DFT results

Task: estimate the GFN1-xTB (tight binding) result for GeSi5 [C2/m, no. 12] (+1.2% biaxial strain in the (100) plane).
Answer: calculated smallest direct gap 0.183 eV

Task: estimate the HSEsol result for ZnCdSSe [P-6m2, no. 187].
Answer: calculated smallest direct gap 2.092 eV
Measurements on Cd0.5Zn0.5S0.5Se0.5 (wurtzite, P63mc) find a band gap of 2.43 eV (film, 300 K, optical transmission).